Within SCAN, B4 Hf1 Y1 (P6/mmm, No. 191) (2/2 superlattice) is found to have a volume of 11 Å³/atom. Al4 N3 P1 (Pm, No. 6) was studied in HISS, where its volume equals 12 Å³/atom. In the lab, BaSe3 (P-421m) shows a volume of 28.15 Å³/atom (diffraction). Within PBEsol, BaSe3 (Aea2) is found to have a volume of 31 Å³/atom. Within PBEsol, Ir1 Sr1 Zn2 (R3m, No. 160) (-3% (0001) biaxial strain) is found to have a volume of 21 Å³/atom. Within PET-OMat-S (machine-learned potential), Fe2Co (Fd-3m) is found to have a volume of 12 Å³/atom. Ca2 S1 Te1 (R-3m, No. 166) was studied in HSE06, where its volume equals 28 Å³/atom. Within vdW-DF-cx, Cu1 O2 Sr1 (Cmcm, No. 63) is found to have a volume of 14 Å³/atom. As1 Mg2 P1 Sb2 Si2 (C2, No. 5) was studied in r2SCAN+rVV10, where its volume equals 26 Å³/atom. Within PBEsol, Ba1 Hg1 P2 Sr1 (Cmc21, No. 36) is found to have a volume of 27 Å³/atom. PbSnSeTe (C2/m) was studied in HSE06, where its volume equals 31 Å³/atom. Within HSE06, Al5 Ga2 P4 Sb3 (R3m, No. 160) (+4.5% (11-20) biaxial strain) is found to have a volume of 26 Å³/atom. Within LDA, Sc6Sb2PS3 (C2/m) is found to have a volume of 19 Å³/atom. Within PBEsol, K3 Mo1 Na1 O8 W1 (P3m1, No. 156) (-0.5% uniaxial strain parallel to [11-20]) is found to have a volume of 17 Å³/atom. Within r2SCAN+rVV10, Co3 N1 (P6322, No. 182) is found to have a volume of 9 Å³/atom. Cu4S3O (I-42m) (at 5 GPa) was studied in MS1, where its volume equals 15 Å³/atom. Experimentally, B1 Mn2 (I4/mcm) has a volume of 9.29 Å³/atom (diffraction). B1 Mn2 (I4/mcm, No. 140) was studied in LDA, where its volume equals 8 Å³/atom. Within PET-OMAD-S (machine-learned potential), PdCuMg2 (P4/mmm) is found to have a volume of 15 Å³/atom. GeSi5C2 (Pmm2) (+1.2% uniaxial strain along [100]) was studied in r2SCAN, where its volume equals 15 Å³/atom. F5 Ga1 In2 (I4mm, No. 107) (+1% uniaxial strain parallel to [110]) was studied in r2SCAN+rVV10, where its volume equals 19 Å³/atom. Experimentally, unstrained Al1 O4 W1 (C2/m) has a volume of 9.78 Å³/atom (diffraction). Within LDA, Al1 O4 W1 (Cmmm, No. 65) (-1% (001) biaxial strain) is found to have a volume of 10 Å³/atom. B2 In1 P2 Sb1 (P3m1, No. 156) was studied in PET-MAD-S 1.6 (machine-learned potential), where its volume equals 18 Å³/atom. Within PET-OMAD-S (machine-learned potential), Be1 Mg3 Se4 (P-43m, No. 215) is found to have a volume of 24 Å³/atom. Mo1 Pt2 W1 (Pmmm, No. 47) was studied in optPBE-vdW, where its volume equals 16 Å³/atom. Ba1 La2 O6 Sn1 (R3, No. 146) (-3% uniaxial strain parallel to [0001]) was studied in r2SCAN+SOC, where its volume equals 17 Å³/atom.